Calculated properties

According to GGA-PBEsol, the barium copper oxide BaCu3O4 [#65] (-2.25% [100] uniaxial strain) has an atomic volume of 14.6 A^3/atom. In the lab, unstrained BaCu3O4 (Cmmm) shows a volume of 14.97 Å³/atom (diffraction).

According to MACE-MPA-0 (machine-learned potential), Ti2RuNiBi2 intermetallic [#122] has a formation enthalpy of -0.25 eV per atom.

At the PET-OMat-S (machine-learned potential) level, Co2WAl2 intermetallic [#139] shows an atomic volume of 13.7 A^3/atom.

According to SevenNet-0 (machine-learned potential), Pd3GeSe5 [#146] has an atomic volume of 20.3 A^3/atom.